DFT results

compound, space group, system, experiment, theory, remark, result
yttrium copper telluride (YCuTe2), P-3m1, -, -, B3PW91, -, "computed direct gap E_g,dir 1.896 eV"
ordered Sc0.5In0.5N, I4_1/amd, +0.75% equibiaxial strain in (001), -, DFT (PBEsol), -, average volume per atom 12.0 Å³/atom
GeBi2Te4, R-3m, -3.6% [1-100] uniaxial strain, unstrained GeBi2Te4 (R-3m): band gap 0.18 eV, TASK, -, "computed direct gap E_g,dir 1.006 eV"
MnGa2Se4, I-4, -1.2% biaxial strain in the (001) plane, -, DFT (LDA), -, net magnetization 0.71 μ_B/atom
AlB2-type scandium diboride, -, +0.8% equibiaxial strain in (0001), unstrained ScB2 (P6/mmm): volume 10.08 Å³/atom (diffraction), DFT (r2SCAN), -, average volume per atom 10.2 Å³/atom
barium lanthanum tantalum oxide (Ba2LaTaO6), R-3, -1.2% equibiaxial strain in (10-10), -, MACE-MPA-0 (machine-learned potential), without LO-TO splitting, highest-frequency Γ mode without LO–TO splitting 746 cm⁻¹
intermetallic FeCo, Amm2, -, -, DFT (PBEsol), doubtful, electronic density of states near the Fermi level (within about 0.2 eV) 1.459 states/eV per atom; spin polarization P close to the Fermi level -0.59 %
intermetallic CoNi5, Cmmm, at the lattice parameters of CoCu5, -, vdW-DF-cx, -, net magnetization 0.83 μ_B/atom